Computed values

At the HISS level, chalcopyrite AgInS2 in I-42d shows a calculated band gap of 2.09 eV. In experiments on AgInS2 (I-42d), the band gap is 1.9 eV (chalcopyrite, direct, at unspecified low temperature, electroreflectance).
According to r2SCAN+SOC, Hf$_{2}$GaC in R$\bar{3}$m, #166 has a calculated band gap of 0.00 eV.
According to sX-LDA, K$_{2}$AgTlI$_{4}$ in P2/m, #10 has a calculated band gap of 2.98 eV.
At the DFT-PBEsol level, ZrIr$_{2}$As$_{2}$ in I4/mmm, #139 shows a calculated band gap of 0.00 eV.
At the evGW0@r2SCAN level, Cu$_{2}$AlBSe$_{4}$ in I$\bar{4}$, #82 shows a calculated band gap of 2.37 eV.
According to DFT-r2SCAN, Mg2SeS3 in Pm has a calculated band gap of 1.01 eV.
According to HSE12s, LaHO$_{2}$ in P2$_{1}$/m, #11 has a calculated band gap of 5.66 eV.
According to DFT-PBEsol, Ti$_{3}$MgC in Pm$\bar{3}$m, #221 has a calculated band gap of 0.00 eV.
At the AM05 level, TiIn in P4/mmm, #123 shows a calculated band gap of 0.00 eV.
At the DFT-HSE06 level, Al$_{4}$NP$_{2}$Sb in P3m1, #156 (on the lattice of Ga4NP2Sb) shows a calculated band gap of 0.00 eV.
At the HISS level, TiNb$_{2}$RuN$_{4}$ in Pmm2, #25 shows a calculated band gap of 0.00 eV.
According to N12-SX, Bi$_{2}$ScAlO$_{6}$ in R3, #146 has a calculated band gap of 4.34 eV.
According to DFT (LDA), trigonal LiNbO$_{3}$ (+3.6% shear strain between [0001] and [1-100]) has a calculated band gap of 3.45 eV. When unstrained LiNbO3 (R3c) is measured, the band gap is 4.0 eV (approximate value).
At the OFR2 level, Nb3V2Ge in Cmmm shows a calculated band gap of 0.00 eV.
According to RS-DDH, FeSeS in Pmn2$_{1}$, #31 has a calculated band gap of 1.20 eV.
At the HISS level, NbV$_{2}$Al$_{3}$ in C2/m, #12 shows a calculated band gap of 0.00 eV.
According to r2SCAN+D4, PSF$_{3}$ in Pmn2$_{1}$, #31 (at 1 GPa) has a calculated band gap of 5.17 eV.
According to DFT-r2SCAN, CsCo$_{2}$P$_{2}$ in I4/mmm, #139 (-0.8% uniaxial strain along [001]) has a calculated band gap of 0.00 eV.
According to DFT-HSE06, CsSiSe$_{3}$ in P$\bar{1}$, #2 has a calculated band gap of 2.47 eV.
According to DFT (LDA), Mg3ZnO4 in R-3m (-1.5% uniaxial strain along [0001], other dimensions held) has a calculated band gap of 3.58 eV.
According to DFT-HSE06, Be$_{5}$Sc in P6/mmm, #191 has a calculated band gap of 0.00 eV.
According to DFT-HSE06, MgSO$_{4}$ in I$\bar{4}$, #82 (+0.5% uniaxial strain along [001]) has a calculated band gap of 7.43 eV.
According to DFT (LDA), Ga3BP4 in P-4m2 (+1.5% biaxial strain in the (001) plane) has a calculated band gap of 0.45 eV.
At the DFT-HSE06 level, RbO$_{2}$Cl in Cmcm, #63 shows a calculated band gap of 4.22 eV.
At the DFT-HSE06 level, MgCdTeS in Pm (+3.6% shear strain between [001] and [010]) shows a calculated band gap of 1.89 eV.
At the HSE12 level, Ca$_{2}$AsPS$_{6}$ in R3, #146 (-1% biaxial strain in the (0001) plane) shows a calculated band gap of 3.80 eV.
At the DFT-HSE06 level, InGa2N2Sb in Imm2 shows a calculated band gap of 0.00 eV.
At the DFT (LDA) level, wurtzite GaAs (+2.25% shear strain between [0001] and [11-20]) shows a calculated band gap of 0.44 eV. Experimentally, unstrained GaAs (zincblende, F-43m) has a band gap of 1.42 eV (300 K, spectroscopic ellipsometry).
According to HSE03+SOC, Cs2KRbTe2 in P-4m2 has a calculated band gap of 2.22 eV.
At the DFT-HSE06 level, tetragonal ZrO$_{2}$ (at 15 GPa) shows a calculated band gap of 5.70 eV. Measurements on ZrO2 (tetragonal, P42/nmc) at ambient pressure find a band gap of 5.8 eV.
According to DFT-PBEsol, CdInAsS in R3m, #160 (remark: doubtful: the gap is so narrow that the bands may be crossed or inverted) has a calculated band gap of 0.02 eV.
At the DFT-HSE06 level, MgYAu2Hg2 in P-3m1 shows a calculated band gap of 0.00 eV.